[SevenNet-0+D3(BJ) (machine-learned potential)] ZrTiNi₂Si₂ [R3m] (remark: without LO-TO splitting): highest-frequency Γ mode without LO–TO splitting = 347 cm⁻¹
[MACE-MPA-0 (machine-learned potential)] Ti3GeN2 [P63/mmc] (remark: without LO-TO splitting): highest-frequency Γ mode without LO–TO splitting = 545 cm⁻¹
[GGA-PBEsol] Y₆Ru₄ZnCd [P4/mmm], -1.5% uniaxial strain along [001] (remark: doubtful): E(ε) − E(0) = 0.976 meV per atom
[EAM (force field)] NiPt₂Cu₄ [R3m]: V/N = 12.7 A^3/atom
[vdW-DF-C09] CaPdP [P6₃/mmc], -1% biaxial strain in the (10-10) plane: density of states N(E) averaged over approximately EF ± 0.2 eV = 0.627 states/eV per atom
[r²SCAN] ScTa₂Al₄ [I4/mmm], on the lattice of ScTa2Ga4: avg. NN distance rNN = 2.678 Å, average Al-site bond length (9 nearest neighbors) = 2.764 Å
[GGA-PBEsol] ScFeSb [P63mc], spins ferromagnetic: density of states N(E) averaged over approximately EF ± 0.4 eV = 0.998 states/eV per atom, spin polarisation near the Fermi level = -45.53 %, largest atomic spin magnetic moment = 1.510 μ_B
[HSE] AlLiF₆ [R-3], on the lattice of AlAgF6 (remark: doubtful: a missing or small moment may come from starting with too little spin, or none): theoretical Eg = 0.00 eV
[GGA-PBEsol] Hg₂Be₂SeTe₃ [P3m1], +2.4% biaxial strain in the (10-10) plane: E(ε) − E(0) = 8.817 meV per atom, mean in-plane stress σ∥ (positive = tensile) = 2.204 GPa
[SOGGA] MgZnLa₂In₂ [Immm]: heat of formation = -0.34 eV per atom
[GGA-PBEsol] TaSi₂ [Pnma], on the lattice of MoSi2: density of states N(E) averaged over approximately EF ± 0.4 eV = 0.472 states/eV per atom
[r²SCAN] ScPtCo2 [P4/mmm], spins up-down-up-down (remark: doubtful: it relaxed to a cell whose proportions differ from the given one's by over 8%): net spin moment = 0.00 Bohr magnetons per atom
[r2SCAN+rVV10] HfWS₂Se₂ [Cm]: heat of formation = -1.02 eV per atom
[B3PW91] CoSb2O6 [P-31m]: theoretical Eg = 2.79 eV; vs measured: CoSb2O6 (P42/mnm): optical gap = 1.82 eV (powder, UV-visible spectroscopy)
[r²SCAN] Mn₂CuSnS₄ [I-42m], on the lattice of Mn2AgSnS4: density of states N(E) averaged over approximately EF ± 0.2 eV = 0.461 states/eV per atom, largest atomic spin magnetic moment = 4.194 μ_B
[GGA-PBEsol] VMnFe [P4/nmm]: heat of formation = -0.12 eV per atom
[HSE] HgBiP [R3m] (remark: doubtful: it relaxed to a cell whose proportions differ from the given one's by over 8%): compression modulus = 15 GPa
[r²SCAN] Ag5Se2Cl [C2/m], +1.6% biaxial strain in the (001) plane: V/N = 21.7 A^3/atom
[Stillinger-Weber (force field)] Hg₄STe₃ [R3m] (remark: without LO-TO splitting): highest-frequency Γ mode without LO–TO splitting = 315 cm⁻¹
[LAK] Cs₄CdAs₂ [R-3m]: electron effective mass = 0.28 mₑ
[GGA-PBEsol] CsPdC2N2Br [I4/mmm]: V/N = 24.7 A^3/atom
[HSE03] Ir₂As₃N [P2₁]: theoretical Eg = 0.75 eV
[PET-OMAD-S (machine-learned potential)] Pb₄Ga₄GeS₁₂ [P-42₁c], +1.2% biaxial strain in the (001) plane (remark: without LO-TO splitting): highest-frequency Γ mode without LO–TO splitting = 390 cm⁻¹
[HSE] Si₃GeC₄ [Amm2], at 6 GPa: theoretical Eg = 2.83 eV